Formula & Symmetry & System & Method & Remark & Result & observed \\
\hline
Au3RbSe2 & P-3m1, no. 164 & -0.75% uniaxial strain along [0001] & MACE-MPA-0 (machine-learned potential) & - & V/N 31.6 Å³ per atom & unstrained Au3RbSe2 (P-3m1): volume = 28.17 Å³/atom (diffraction) \\
ordered Sc0.75Ga0.25N & R-3m, no. 166 & +0.75% uniaxial strain along [11-20] & PET-OMat-S+D3(BJ) (machine-learned potential) & - & V/N 10.9 Å³ per atom & - \\
InTe & - & two-dimensional crystal & PW91 & - & ionisation energy 5.47 eV & - \\
BiInPCl & - & two-dimensional crystal & DFT (r2SCAN) & doubtful & ionisation energy 5.11 eV & - \\
seifertite (SiO2) & Pbcn, no. 60 & - & DFT-PBE & - & calculated minimum direct band gap 5.251 eV & SiO2 (P42/mnm): optical gap = 8.75 eV (single crystal, 290 K, optical absorption threshold) \\
HfSSe & P21/m, no. 11 & -0.8% uniaxial strain along [001] & SevenNet-l3i5+D3(BJ) (machine-learned potential) & without LO-TO splitting & highest phonon wavenumber at q = 0 (without LO–TO splitting) 315 cm-1 & - \\
VF2Cl & P4/mmm, no. 123 & +1.5% biaxial strain in the (110) plane, other dimensions held & PET-OMat-S (machine-learned potential) & - & total energy per atom referenced to zero strain 4.203 meV atom⁻¹; direction-averaged in-plane stress σip (positive for tension) 2.357 GPa & - \\
InSc6YN8 & Pmm2, no. 25 & +0.75% biaxial strain in the (001) plane & DFT-PBE & - & calculated minimum direct band gap 0.360 eV & - \\
ordered CdSe0.5Te0.5 & P3m1, no. 156 & - & r2SCANh & - & calculated minimum direct band gap 1.128 eV & - \\
Zn2SnSiO6 & R3 & +2.4% biaxial strain in the (0001) plane & DFT-PBEsol & - & unit-cell parameter a 5.200 Å; cell parameter along the c axis 13.47 Å; calculated density 5.901 g/cm^3; mean NN distance 1.894 Å; d_min(O–first shell) 1.802 Å; maximum first-shell O–neighbour separation r_max 2.069 Å & - \\
Ti2LaNaO6 & Amm2, no. 38 & +1.2% biaxial strain in the (010) plane & DFT-PBE & doubtful & me* 0.61 m0 & - \\
CsCl-type AlRu & - & - & DFT (r2SCAN) & - & V/N 13.3 Å³ per atom & volume = 13.39 Å³/atom (diffraction) \\
Mo6LuS8 & R-3, no. 148 & - & DFT-PBEsol & doubtful & electronic density of states near the Fermi level (within about 0.4 eV) 0.272 states/eV per atom & - \\
Al2GaP2Sb & P3m1, no. 156 & - & DFT (r2SCAN) & - & Debye temperature derived from elastic moduli 402.4 K & - \\
NbTaLiCsO6 & R3m, no. 160 & - & DFT-PBE & - & direction-averaged hole mass mh (harmonic mean) 1.663 m0 & - \\
NbScO4 & P-4m2, no. 115 & at 6 GPa & GW (G0W0 from PBE) & - & calculated minimum direct band gap 3.384 eV & NbScO4 (monoclinic wolframite-type, P2/c) at ambient pressure: band gap = 4.8 eV (powder, UV-vis diffuse reflectance) \\
1T-SnSe2 & P-3m1, no. 164 & - & vdW-DF & - & V/N 30.3 Å³ per atom & volume = 25.74 Å³/atom (diffraction) \\
Sn4Ni3 & C2/m, no. 12 & +1% biaxial strain in the (001) plane, other dimensions held & DFT-PBEsol & - & mean NN distance 2.586 Å; d_min(Ni–first shell) 2.538 Å; maximum first-shell Ni–neighbour separation r_max 2.751 Å & - \\
ordered Si0.5Ge0.5 & P-3m1, no. 164 & +0.8% biaxial strain in the (11-20) plane & PET-OMat-S (machine-learned potential) & - & lowest optical-branch frequency at the BZ center (negative for an imaginary mode) 85.55 cm-1 & - \\
Li5PS4Cl2 & Amm2, no. 38 & -1% biaxial strain in the (001) plane & DFT-PBEsol & - & V/N 17.8 Å³ per atom & - \\
Ge5SiN8 & Pm & +1% uniaxial strain along [010], other dimensions held & DFT (LDA) & - & direction-averaged hole mass mh (harmonic mean) 1.549 m0 & - \\
Sr2ZrRuO6 & I4/m & - & vdW-DF & - & heat of formation -2.85 eV atom⁻¹ & - \\
WMoTe4 & P-6m2 & -1.5% biaxial strain in the (0001) plane & HSE06@PBE & - & calculated electronic band gap 1.06 eV & - \\
La2Se2HI & Pmm2, no. 25 & - & GW (G0W0 from PBE) & - & calculated minimum direct band gap 1.115 eV & - \\